First-principles data

At the LDA level, intermetallic VNb2 (space group #139) shows a cell volume per atom of 16 A^3/atom.

At the HSE06 level, hafnium tantalum vanadium carbide (HfTaVC2) (space group #5) shows a cell volume per atom of 13 A^3/atom.

According to r2SCAN, Pt2Mo-type VNi2 (space group Immm) (+1% uniaxial strain along [001]) has a cell volume per atom of 11 A^3/atom. Experiment gives unstrained VNi2 (Immm) a volume of 11.57 Å³/atom (diffraction).

According to BLYP, Ba3Zn3AsP2H3 (space group R3) has a cell volume per atom of 22 A^3/atom.

According to LDA, Sn2Ge2STe2Se (space group Pm) has a cell volume per atom of 25 A^3/atom.

According to PBEsol, RbMgSbCl6 (space group #149) has a cell volume per atom of 31 A^3/atom.

According to LDA, intermetallic LaIrAl3 (space group #107) has a cell volume per atom of 19 A^3/atom.

According to r2SCAN+SOC, CaZrGeO5 (space group #15) (-1.6% biaxial strain in the (001) plane) has a cell volume per atom of 13 A^3/atom.